Computed values

With HISS, we obtain for Mg2PdNi in P4/mmm a lowest optical-branch frequency at the BZ center (negative for an imaginary mode) of 124.8 cm-1.
With HSE06 hybrid DFT, we obtain for Ga1 Si2 Y1 in P4/mmm, no. 123 a bulk elastic modulus of 83 GPa.
Experiment gives CdSn3Te4 (rock salt, Fm-3m) an optical gap of 0.8 eV (film, 298 K, direct, approximate, optical transmission). Calculations on CdSn3Te4 in P4/mmm with DFT-LDA yield a calculated bandgap energy of 0.0 eV.
When unstrained YNbO4 (M fergusonite (monoclinic), C2/c) is measured, the highest zone-centre phonon is 832 cm⁻¹ (Raman-active modes only, Raman spectroscopy). Calculations on YNbO₄ (yttrium orthoniobate) in P2/c, no. 13 (-2.4% strain applied along the [100] axis) with GGA-PBEsol (remark: without LO-TO splitting) yield a highest-frequency Γ mode without LO–TO splitting of 803 cm-1.
Calculations on KSi in P3m1 with HLE17 yield a N(E) within ~0.2 eV of E_F of 0.291 states/eV per atom and a ⟨v_F⟩ of 2.996 10⁵ m/s.
Calculations on InAlAsSb in Pmm2 with r2SCAN meta-GGA yield a maximum distance from Al to its first-shell neighbors of 2.656 Å.
With HSE06 hybrid DFT, we obtain for Cd1 S2 Sn1 in Pmc2₁, no. 26 (same cell size and shape as PbSnS₂) a calculated bandgap energy of 0.0 eV.
Experiment gives ZnS (4-layer polytype, P63mc) a volume of 19.81 Å³/atom (diffraction). Calculations on 18R-zinc monosulfide in R3m, no. 160 with SevenNet-0 (machine-learned potential) yield a volume of 20 Å^3/atom.